Li7Mg5Ni4Ag2 in Cm / HSE06 / density of states within about 0.4 eV of the Fermi level 0.314 states/eV per atom
trigonal Nb3Ta5C2N2 in P3m1 / r2SCAN-L / density of states within about 0.4 eV of the Fermi level 0.387 states/eV per atom
tetragonal CoYGe in P4/nmm, neutral antisite Co on the Y sublattice (Co_Y), 24-atom cell / PBEsol / density of states within about 0.4 eV of the Fermi level 0.885 states/eV per atom / spin polarisation near the Fermi level -11.79 % / net spin moment of the cell 0.156 μB / largest spin moment on one atom 1.340 μB
Ca2RhPt3Sn4 in P-4m2, neutral Sn vacancy (site 1 of 3), 30-atom cell / r²SCAN / density of states within about 0.4 eV of the Fermi level 0.497 states/eV per atom
tetragonal Pt5MgP in P4/mmm / r²SCAN / density of states within about 0.4 eV of the Fermi level 0.387 states/eV per atom
FeCo2S4 in I41/amd, Cu substituting for Fe, 1 in 4 / r2SCAN+rVV10 / density of states within about 0.4 eV of the Fermi level 0.623 states/eV per atom
ScGe2 in C2/c, Al substituting for Ge (site 2 of 3), 1 in 32 / LDA / density of states within about 0.4 eV of the Fermi level 0.426 states/eV per atom
rhombohedral La8AsSe4S3 in R-3m, substitutional Sr on the La site (Sr_La) (next to 3 S and 3 Se), 1 in 16 / PBEsol / density of states within about 0.4 eV of the Fermi level 0.499 states/eV per atom
trigonal Sn2Pd6P in P31m, neutral vacancy on the Pd sublattice (V_Pd) (10-fold site), 27-atom cell / HSE06 / density of states within about 0.4 eV of the Fermi level 0.229 states/eV per atom
cubic SnCuAg in F-43m, substitutional Pb on the Ag site (Pb_Ag), 1 in 8 / r²SCAN / density of states within about 0.4 eV of the Fermi level 0.349 states/eV per atom
tetragonal Sn2AuPd9 in P4/mmm, neutral vacancy on the Pd sublattice (V_Pd) (site 2 of 4), 24-atom cell / PBEsol / density of states within about 0.4 eV of the Fermi level 0.789 states/eV per atom
trigonal In4N2PAs in P3m1, neutral antisite N on the P sublattice (N_P), 32-atom cell / rSCAN / density of states within about 0.4 eV of the Fermi level 0.094 states/eV per atom
orthorhombic AuPt3 in Pmmm, neutral vacancy on the Pt sublattice (V_Pt) (next to 2 Au and 10 Pt), 32-atom cell / HSE06 / density of states within about 0.4 eV of the Fermi level 0.820 states/eV per atom
rhombohedral Ni3RuV3Si5 in R3m / r2SCAN+rVV10 / density of states within about 0.4 eV of the Fermi level 0.443 states/eV per atom / spin polarisation near the Fermi level 7.44 % / largest spin moment on one atom 0.939 μB
HfPt7 in C2/m, neutral Hf-on-Pt antisite (next to 12 Pt), 32-atom cell / HSE06 / density of states within about 0.4 eV of the Fermi level 0.517 states/eV per atom
GeSiCSn in Pmc21 / HISS / density of states within about 0.4 eV of the Fermi level 0.015 states/eV per atom
La2Pd2Pb in P4/mbm, Ni substituting for Pd, 1 in 12 / r²SCAN / density of states within about 0.4 eV of the Fermi level 0.558 states/eV per atom
hexagonal PdCo in P-6m2 / r²SCAN / density of states within about 0.4 eV of the Fermi level 0.860 states/eV per atom / spin polarisation near the Fermi level -68.47 % / largest spin moment on one atom 2.251 μB; vs experiment: Co0.5Pd0.5 (alloy, Fm-3m): ordered moment = 1.97 μB (for Co, magnetic diffuse neutron scattering)
Sc8Fe3RuPd4 in I4/mmm / WC (remark: doubtful) / density of states within about 0.4 eV of the Fermi level 0.492 states/eV per atom
cubic SnCo4Sb12 in Im-3, substitutional Zn on the Co site (Zn_Co), 1 in 8 / r²SCAN / density of states within about 0.4 eV of the Fermi level 0.377 states/eV per atom
Mo10Si5P in C2, neutral Si vacancy (next to 8 Mo and 2 P), 32-atom cell / r²SCAN / density of states within about 0.4 eV of the Fermi level 0.642 states/eV per atom
monoclinic Zr6HfN7 in C2/m, neutral vacancy on the N sublattice (V_N) (site 3 of 4), 28-atom cell / HSE12s / density of states within about 0.4 eV of the Fermi level 0.284 states/eV per atom
monoclinic InNi2IrB in P2/m, substitutional Ga on the B site (Ga_B), 1 in 6 / SG4 / density of states within about 0.4 eV of the Fermi level 0.546 states/eV per atom
Mo3ReS6Te2 in Pmm2, Cl substituting for S (site 2 of 3), 8.33% Cl / rev-vdW-DF2 / density of states within about 0.4 eV of the Fermi level 0.234 states/eV per atom
NiCu15 in P-6m2 / BEEF-vdW / density of states within about 0.4 eV of the Fermi level 0.350 states/eV per atom
Ti3MoC3 in Cmcm, Si substituting for C (site 2 of 2), 1 in 12 / PBEsol / density of states within about 0.4 eV of the Fermi level 0.419 states/eV per atom
PdAsS in P213, Br substituting for S, 1 in 8 / r2SCAN+SOC / density of states within about 0.4 eV of the Fermi level 0.376 states/eV per atom
tetragonal Au2Mg2Ba in I4/mmm, substitutional Li on the Au site (Li_Au), 1 in 10 / OFR2 / density of states within about 0.4 eV of the Fermi level 0.523 states/eV per atom
hexagonal Bi2AuMg6 in P-62m / r2SCAN+SOC / density of states within about 0.4 eV of the Fermi level 0.212 states/eV per atom
cubic InMgLi2 in Fm-3m, substitutional Ni on the Li site (Ni_Li), 1 in 16 / r²SCAN / density of states within about 0.4 eV of the Fermi level 0.292 states/eV per atom
tetragonal Ga3InNi4La2 in P-4m2 / LDA / density of states within about 0.4 eV of the Fermi level 0.766 states/eV per atom
monoclinic AlCu2Ti in P2/m, neutral antisite Al on the Cu sublattice (Al_Cu) (next to 4 Al, 6 Cu and 2 Ti), 36-atom cell / r²SCAN / density of states within about 0.4 eV of the Fermi level 0.758 states/eV per atom